When β-bismuth monoiodide is calculated with PET-OMat-S+D3(BJ) (machine-learned potential), the volume is 39.3 Å^3/atom. As measured, it has a volume of 39.78 Å³/atom (diffraction).

When magnesiochromite (magnesium chromite) is calculated with AM05 (remark: not the ground state), the magnetization M is 0.86 μB/atom.

When ordered In₀.₅Ga₀.₅Te (space group P6̄m2) (+1.6% (0001) biaxial strain) is calculated with PBEsol+D3, the volume is 32.7 Å^3/atom.

When Sb₆SeTe₈ (space group Cm) is calculated with PET-OMat-S+D3(BJ) (machine-learned potential), the wavenumber of the lowest-lying optical phonon at the Brillouin zone centre (negative if imaginary) is 39.77 cm-1.

When rutile cobalt(II) fluoride ((001) plane strained biaxially by +1.6%, remaining dimensions unchanged) is calculated with DFT (PBEsol), the maximum atom-resolved spin moment is 2.547 μ_B and the average in-plane normal stress (+ tensile, − compressive) is 3.506 GPa. In experiments on unstrained CoF2 (P42/mnm), the ordered moment is 2.57 μB (for Co, at a low temperature).

We ran PBE+D3(BJ) on F₈GePb (space group C2/m) and found that its wavenumber of the lowest-lying optical phonon at the Brillouin zone centre (negative if imaginary) is -277.5 cm-1.

We ran PET-OMAD-S (machine-learned potential) on ordered Ge₀.₇₅Si₀.₂₅ (space group P6̄m2) (uniaxial strain ε = -1.5% along [0001]) and found that its strain energy is 2.039 meV per atom and its tension-positive uniaxial stress is -2.034 GPa.

When Al₃In₃N₅P (space group P3m1) (+1.6% (0001) biaxial strain) is calculated with DFT (PBEsol) (remark: doubtful), the strain energy is 2.484 meV per atom.

We ran DFT (PBE) on rhodium silicide (space group P2₁/c) (-1.5% (100) biaxial strain) (remark: doubtful) and found that its electronic density of states near the Fermi level (within about 0.2 eV) is 0.075 states/eV per atom and its strain energy is 7.391 meV per atom.

When potassium cobalt fluoride (space group P4/mmm) (under 4.5 GPa) is calculated with DFT-LDA, the magnetization M is 0.00 μB/atom.

When TiSnS2Se2 (space group Cm) is calculated with PET-OMat-S (machine-learned potential) (remark: without LO-TO splitting), the highest-frequency Γ mode without LO–TO splitting is 351 cm-1.

When K2SrC2O6 (space group R-3m) is calculated with MACE-MPA-0 (machine-learned potential), the wavenumber of the lowest-lying optical phonon at the Brillouin zone centre (negative if imaginary) is 64.00 cm-1.

We ran hybrid DFT (HSE06) on AsBaCeNaO₆ (space group F4̄3m) (-3% (001) biaxial strain) and found that its calculated minimum direct band gap is 3.981 eV.

We ran rev-vdW-DF2 on germanium-IV (-2% (111) biaxial strain) and found that its volume is 21.8 Å^3/atom. In experiments on unstrained Ge (Fd-3m), the volume is 22.64 Å³/atom (298 K, diffraction).

We ran DFT (PBEsol) on Hf₂Zn (space group I4/mmm) and found that its wavenumber of the lowest-lying optical phonon at the Brillouin zone centre (negative if imaginary) is 122.4 cm-1.

We ran SevenNet-0 (machine-learned potential) on OPb₆Se₅ (space group C2/m) and found that its volume is 28.7 Å^3/atom.